Calculated properties

Compound  Space group  System  Functional  Volume [Å³/atom]  experiment
Cs2CdPbI6  Fm-3m, #225  -  PBEsol+D3  43.6  -
Zn3P2  Ia-3, #206  pressure: 5 GPa  DFT (PBEsol)  17.0  Zn3P2 (P42/nmc) at ambient pressure: volume = 18.59 Å³/atom (diffraction)